| crystal | space group | case | method | result | experiment |
|---|---|---|---|---|---|
| Ni2CoSe4(10-1) | Cm | - | r2SCAN+rVV10 | specific surface energy 0.73 J/m² | - |
| Sc5O7(20-3) | C2/m | - | PBEsol | work function φ 3.44 eV | - |
| Ba3IrO6 | C2/m | - | r2SCAN | lowest optical phonon frequency ω_opt(Γ) 73 1/cm | - |
| AgCd2InSe4 | Cm | - | HSE06 | computed smallest direct gap 0.74 eV | - |
| RbSn3As3 | Pnma | - | r2SCAN+rVV10 | V/N 30.0 A^3/atom | - |
| Ba3SrMg4F16 | Cm | - | r2SCAN | V/N 14.2 A^3/atom | - |
| ZnNi2O4 | I41/a | - | Boltzmann equation in r2SCAN+U | average frequency-normalised phonon broadening at 300 K at the r2SCAN+U level 1.0 % | - |
| Ba6Bi3O2 | I4/mmm | - | r2SCAN+rVV10, from the optical spectrum | plasma frequency of the Drude term 1.61 eV | - |
| MgBi2 | Fd-3m | - | r2SCAN+rVV10 | net magnetic moment μ 0.00 μB per atom | - |
| SrAg2MnV2O8 | C2/c | - | r2SCAN+U | V/N 13.5 A^3/atom | volume = 13.45 Å³/atom (diffraction) |
| Sc5GeTe4 | C2/m | - | r2SCAN+rVV10 | second-highest principal plasma energy divided by the highest 0.87; α_sol (flat surface) 60 %; visible light transmittance of a film 200 nm thick 0.00 %; Q_LSP (−ε′/ε″) at 555 nm 0.00; optical reflectivity at a wavelength of 555 nm 34 %; reflectance difference between polarizations at 555 nm 5 points | - |
| MgAl2Te4 | I-4 | - | r2SCAN+rVV10 | formation energy from the elements -0.69 eV/atom | - |
| Cu2InGaSeS3 | P1 | - | perturbation theory (r2SCAN) | electronic dielectric constant supplied to AMSET 8.4 | - |
| Ag2ZnSnTe4 | I-4 | temperature: 900, bands: hse06, doping: 19 | Boltzmann transport with scattering in proportion to the density of states (r2SCAN's bands fitted to HSE06's, with spin-orbit coupling) | n-type Seebeck coefficient S (10¹⁹ cm⁻³, 900 K, DOS-proportional scattering) -154 uV/K; p-type Seebeck coefficient S (10¹⁹ cm⁻³, 900 K, DOS-proportional scattering) 291 uV/K | - |
| B2 MnRh | - | double counting: fixed, kelvin: 600 | PBEsol+DMFT at 600 K with a fixed double counting, paramagnetic | DMFT-calculated electronic gap of the paramagnet 0.0 eV; maximum single-axis long-lived local moment of the paramagnetic phase from DMFT 3.80 Bohr magnetons; largest equal-time local moment ⟨m_z²⟩^(1/2) from dynamical mean-field theory (DMFT) 3.94 Bohr magnetons | - |
| ThAl4Si2(111) | Cmmm | - | r2SCAN | work function φ 4.01 eV | - |